Lattice constant a, by material and method

BaPd2P2 (P4/mmm). Calculations give 4.223 Å with PBEsol, 4.274 Å with r2SCAN and 4.301 Å with PBE. Measurements give 4.256 Å (CeMg2Si2 type, powder).

FeF2 (P42/mnm). Calculations give 4.638 Å with PBEsol. Measurements give 4.697 Å (rutile).

Ti2PbC MAX phase. Calculations give 3.186 Å with PBEsol. In the lab it is 3.201 Å (powder) and 3.2 Å (MAX phase).

HfVGe (I4/mmm). Calculations give 3.723 Å with PBE. Experiment gives 3.725 Å (powder X-ray diffraction) and 3.72 Å.

α-VSO5 (P4/n). Calculations give 6.258 Å with r2SCAN. In the lab it is 6.261 Å (diffraction).

K2ZnSn2Se6 (P4/ncc). Calculations give 8.402 Å with HSE06, 8.458 Å with PBE and 8.388 Å with PBE0. In the lab it is 8.151 Å (293 K, diffraction).

Sc2VO5 (I-4). Calculations give 7.775 Å with r2SCAN. Measurements give 7.79 Å (296 K, diffraction).

Nb5N6 (P63/mcm). Calculations give 5.225 Å with PBE, 5.154 Å with LDA and 5.179 Å with PBEsol. Experiment gives 5.193 Å (diffraction).